Computed values

| crystal | space group | functional | energy of formation [eV/atom] | lab value |
|---|---|---|---|---|
| Ta9O21(PO4) | P4/n, #85 | DFT-r2SCAN | -3.04 | - |
| Ba2ZnSi2O7 | C2/c | r2SCAN+rVV10 | -3.05 | - |
| Si3B2O9 | C2 | r2SCAN+rVV10 | -2.87 | - |
| MgPtPb | F-43m, #216 | DFT-r2SCAN | -0.53 | - |
| LaSiH | Cmcm, #63 | DFT-r2SCAN | -0.81 | - |
| YbThNi2Sn | Imm2, #44 | DFT-r2SCAN | -0.52 | - |
| Sr3W2O9 | R-3c, #167 | DFT-r2SCAN | -2.87 | - |
| HfPd | Cmcm, #63 | DFT-r2SCAN | -0.68 | formation enthalpy = -134.8 kJ/mol (high-temperature mixing calorimetry at 1400 K) |